DFT results

Within PET-OMat-S (machine-learned potential), AlTaO4 (P-4m2) is found to have a cell volume per atom of 10 A^3/atom. In the lab, AlTaO4 (C2/m) shows a volume of 11.73 Å³/atom (diffraction).
ZrHfGeSiO8 (I-4, #82) (+1.6% (001) biaxial strain) was studied in PBE, where its cell volume per atom equals 11 A^3/atom.
NbFeLiO4 (Imma, #74) was studied in PET-OMat-S (machine-learned potential), where its cell volume per atom equals 12 A^3/atom.
OsIrS4 (P2/m) (at 1.5 GPa) was studied in LDA, where its cell volume per atom equals 16 A^3/atom.
Within PBE, SnTi2Ba3O9 (Cmmm, #65) (-2% (001) biaxial strain) is found to have a cell volume per atom of 13 A^3/atom.
Ga4SeS3 (P3m1) (+1.5% biaxial strain in the (0001) plane) was studied in PET-MAD-S 1.6+D3(BJ) (machine-learned potential), where its cell volume per atom equals 23 A^3/atom.
Ga3InP4 (R3m, #160) (+0.8% (11-20) biaxial strain) was studied in PBEsol, where its cell volume per atom equals 22 A^3/atom.
Ba2SrTi3O9 (P4/mmm) (-4.5% uniaxial strain along [100]) was studied in r²SCAN, where its cell volume per atom equals 12 A^3/atom.
Ba8As4OH2 (I4/mmm, #139) (uniaxial strain ∥ [001]: -0.5%) was studied in PBEsol, where its cell volume per atom equals 30 A^3/atom.
Within PBEsol, ScIn2AlO6 (R3) (+2% uniaxial strain along [0001]) is found to have a cell volume per atom of 11 A^3/atom.
Within PBEsol, RbCu3HfSe4 (P-43m) is found to have a cell volume per atom of 27 A^3/atom.
Within PBE, Sc5N4P (R-3m, #166) (+3% (11-20) biaxial strain) is found to have a cell volume per atom of 13 A^3/atom.